SrMg₅N₄ (P-3m1) | DFT-r2SCAN | net moment: 0.00 μB per atom
cubic quadruple perovskite PrMn₇O₁₂ | r2SCAN+U (remark: 4f moments left out) | net moment: 1.40 μB per atom
shandite-type Co₃Sn₂S₂ | DFT-PBE | net moment: 0.14 μB per atom [measured: saturation moment per atom = 0.124 μB (shandite, single crystal)]
CsRbAu₂ (Fm-3m) | r2SCAN+rVV10 | net moment: 0.00 μB per atom
CH₃SCl₃ (P-1) | r2SCAN+D4 | net moment: 0.00 μB per atom
LiBaBr₃ (P2₁) | BEEF-vdW | net moment: 0.00 μB per atom
Li2ErBiTe4 (R-3m) | optB86b-vdW (remark: 4f moments left out) | net moment: 0.00 μB per atom
Ca₃SbCl₃ (Pm-3m) | r2SCAN+rVV10 | net moment: 0.00 μB per atom
Fe3Ni3Si2 (R3m) | DFT-r2SCAN | net moment: 0.00 μB per atom
Pd2MnSn (Fm-3m) | DFT-r2SCAN | net moment: 1.09 μB per atom [measured: saturation moment per atom = 1.058 μB (saturation magnetisation)]
NiBe₃Al₂ (P6₃/mmc) | DFT-PBEsol | net moment: 0.00 μB per atom
Sc2TiMnC4 (Immm) | DFT-PBE | net moment: 0.15 μB per atom
copper(II) hexafluorotitanate (P4/mmm) | DFT-r2SCAN | net moment: 0.00 μB per atom
La₃Mg₃Ag₂Zn (P-62m) | DFT-PBE | net moment: 0.00 μB per atom
Sc2UHfN4 (I4/mmm) | DFT-r2SCAN | net moment: 0.00 μB per atom
Fe₆NiSn (R-3m) | DFT-r2SCAN | net moment: 2.13 μB per atom
Ba₅Pb₃ (I4/mcm) | DFT-r2SCAN | net moment: 0.00 μB per atom
CsK₂As (P4/mmm) | DFT-PBE | net moment: 0.00 μB per atom
Ba₂AuTl (Cmcm) | DFT-r2SCAN | net moment: 0.00 μB per atom
RbGeI3 (P212121) | r2SCAN+rVV10 | net moment: 0.00 μB per atom
SbSiTe₃ (R-3) | vdW-DF3-opt2 | net moment: 0.00 μB per atom
defect chalcopyrite HgAl₂S₄ | DFT-PBE | net moment: 0.00 μB per atom
barium tellurite (P2₁/m) | DFT-HSE06 | net moment: 0.00 μB per atom
ZrCuSi (Pnma) | DFT-r2SCAN | net moment: 0.00 μB per atom